{"compound": "Ga6InP7", "space_group": "R3m", "method": "MACE-MPA-0 (machine-learned potential)", "E_f [eV atom⁻¹]": -0.4}
{"compound": "Sn3SiS4Se4", "space_group": "P2/m", "system": "-0.75% biaxial strain in the (100) plane", "method": "rev-vdW-DF2", "electron effective mass m* [m_e]": 0.34}
{"compound": "Au2PdTa3", "space_group": "P4/mmm", "method": "HSE", "E_f [eV atom⁻¹]": -0.1}
{"compound": "chalcopyrite CdGeAs2", "space_group": "I-42d", "system": "at 2 gigapascals", "method": "HSE", "calculated min. direct gap [eV]": 0.663, "measured": "CdGeAs2 (I-42d) at ambient pressure: band gap = 0.53 eV"}
{"compound": "ZrCuN2", "space_group": "P3m1", "method": "PET-MAD-S 1.6 (machine-learned potential)", "volume [Å^3/atom]": 12}
{"compound": "CuPt3Co3", "space_group": "Cm", "system": "+4.5% [001]/[010] shear strain", "method": "GGA-PBEsol", "magnetic moment per atom [μB per atom]": 0.9}
{"compound": "In3Cu2Ti3", "space_group": "P-62m", "system": "under biaxial strain of +1.6% in the (0001) plane", "method": "TM", "density of states within about 0.2 eV of the Fermi energy [states/eV per atom]": 0.762, "near-EF spin polarization [%]": -26.62, "maximum atom-resolved spin moment [Bohr magnetons]": 0.136}
{"compound": "PbSrSTe", "space_group": "R3m", "method": "WC", "E_f [eV atom⁻¹]": -1.2}
{"compound": "Sc3C2", "space_group": "P-3m1", "method": "OFR2", "density of states within about 0.2 eV of the Fermi energy [states/eV per atom]": 0.458}
{"compound": "HgCs2Se2", "space_group": "C2/m", "method": "PBEsol+D3", "remark": "doubtful: it includes the strain energy of another functional's geometry", "E_f [eV atom⁻¹]": -0.9}
{"compound": "MoCa2SrN4", "space_group": "Pmn21", "system": "at 4 gigapascals", "method": "HSE", "calculated min. direct gap [eV]": 3.852}
{"compound": "Sc3P2Bi", "space_group": "P63/mmc", "system": "uniaxially strained by -3% along [0001]", "method": "GGA-PBEsol", "remark": "doubtful: the average over energy may be far from the value at the Fermi level itself, and can even change the other way", "density of states within about 0.4 eV of the Fermi energy [states/eV per atom]": 0.389}
{"compound": "Sc2Rb2As2S", "space_group": "I4/mmm", "method": "HSE", "remark": "doubtful: it includes the strain energy of another functional's geometry", "E_f [eV atom⁻¹]": -1.2}
{"compound": "Zn7CaO8", "space_group": "P3m1", "method": "r2SCAN+rVV10", "calculated min. direct gap [eV]": 1.470}
{"compound": "Cs6TeSO8F2", "space_group": "F-43m", "system": "under biaxial strain of +3% in the (111) plane", "method": "GGA-PBEsol", "remark": "doubtful", "hole eff. mass (directional harmonic avg.) [m_e]": 3.941}
{"compound": "Cu6NiCo", "space_group": "Cmmm", "method": "GGA-PBEsol", "magnetic moment per atom [μB per atom]": 0.2}
{"compound": "C", "space_group": "C2/m", "method": "mBJ", "calculated energy gap [eV]": 4.6, "measured": "C (phase not stated): band gap = 5.5 eV (293 K, insulating carbon)"}
{"compound": "Ni3S2", "space_group": "Cmcm", "method": "SOGGA", "volume [Å^3/atom]": 12, "measured": "Ni3S2 (R32): volume = 13.50 Å³/atom (diffraction)"}
{"compound": "LuYN2", "space_group": "P-3m1", "system": "under biaxial strain of +1.2% in the (0001) plane", "method": "WC", "volume [Å^3/atom]": 14}
{"compound": "CuNi4Pt3", "space_group": "I4/mmm", "method": "GGA-PBEsol", "c44 [GPa]": 129.8, "ν_VRH": 0.327, "longitudinal sound speed in the polycrystalline material [km/s]": 4.908, "shear sound speed (polycrystalline) [km/s]": 2.491, "Debye characteristic temperature from elastic data [K]": 359.1}
{"compound": "CuFe4Sc5", "space_group": "P4/mmm", "method": "HSEsol", "density of states within about 0.2 eV of the Fermi energy [states/eV per atom]": 0.429, "near-EF spin polarization [%]": -10.30, "maximum atom-resolved spin moment [Bohr magnetons]": 2.772}
{"compound": "Co6BGa2", "space_group": "P-62m", "system": "spins alternating (0001) planes", "method": "GGA-PBEsol", "volume [Å^3/atom]": 10}
{"compound": "Cu3Co3Fe2", "space_group": "P-4m2", "system": "uniaxially strained by +2% along [110]", "method": "GGA-PBEsol", "magnetic moment per atom [μB per atom]": 1.3}
{"compound": "C2N2S2Se", "space_group": "Pnma", "system": "+3.6% biaxial strain in the (001) plane", "method": "r2SCAN+D3(BJ)-ATM", "volume [Å^3/atom]": 20, "measured": "unstrained C2N2S2Se (Pnma): volume = 20.37 Å³/atom (diffraction)"}
{"compound": "Al3In3Sb4As2", "space_group": "P3m1", "method": "r²SCAN", "mass density [g/cm^3]": 4.901, "mean distance to the closest neighbouring atom [Å]": 2.623, "unit cell dimension a [Å]": 4.392, "c [Å]": 21.54, "⟨dNN⟩ (Sb site, 4-fold coordination) [Å]": 2.739}
{"compound": "Hf3RuC2N2", "space_group": "R-3m", "method": "r²SCAN", "mass density [g/cm^3]": 12.57, "mean distance to the closest neighbouring atom [Å]": 2.211, "unit cell dimension a [Å]": 3.267, "c [Å]": 29.52, "⟨dNN⟩ (Ru site, 6-fold coordination) [Å]": 2.176}
{"compound": "C12H16Cl2AuN4O2", "space_group": "P-1", "system": "(001) plane strained biaxially by +1.6%, remaining dimensions unchanged", "method": "GAM", "remark": "doubtful: the average over energy may be far from the value at the Fermi level itself, and can even change the other way", "density of states within about 0.4 eV of the Fermi energy [states/eV per atom]": 0.074}
{"compound": "Ca5Se4Te", "space_group": "I4/m", "method": "GGA-PBEsol", "E_f [eV atom⁻¹]": -1.9}
{"compound": "HgPtF6", "space_group": "R-3", "system": "uniaxially strained by -0.8% along [0001]", "method": "r²SCAN", "volume [Å^3/atom]": 14}
{"compound": "AuScS2", "space_group": "R-3m", "method": "GGA-PBEsol", "remark": "without LO-TO splitting", "highest optical phonon frequency at Γ [1/cm]": 272}
{"compound": "D019 Co3W", "space_group": "P63/mmc", "system": "under biaxial strain of +1.2% in the (0001) plane", "method": "HSE", "remark": "doubtful", "volume [Å^3/atom]": 12, "measured": "unstrained Co3W (P63/mmc): volume = 11.69 Å³/atom (diffraction)"}
{"compound": "Cd2Pb4Se3Te3", "space_group": "Cm", "system": "at 3 gigapascals", "method": "HSE", "calculated min. direct gap [eV]": 1.143}